In experiments on bulk YNbO4 (C2/c), the optical gap is 4.1 eV (absorbance spectrum).
Task: estimate the HSE06@PBE result for the (010) surface of fergusonite yttrium orthoniobate (space group C2/c) (d_slab = 5.5 Å).
Answer: calculated band-gap energy 5.95 eV

Experiment gives the (110) surface of ZnSe (F-43m) an ionisation energy of 6.82 eV ((110) face).
Task: estimate the HSE06@PBE result for the (110) surface of zincblende zinc(II) selenide (space group F-43m) (d_slab = 15.9 Å).
Answer: VBM depth below vacuum 6.33 eV

Q: What does DFT (PBEsol) give for the (100) surface of orthorhombic NiPdSi2 (space group Pmn2_1) (d_slab = 8.5 Å)?
A: The average DOS within approximately ±0.2 eV of the Fermi level is 0.415 states/eV per atom.

In the lab, ThOSe (P4/nmm) shows a volume of 19.10 Å³/atom (diffraction).
Task: estimate the SevenNet-l3i5 (machine-learned potential) result for ThOSe (space group P4/nmm).
Answer: mean atomic volume 19.4 A^3/atom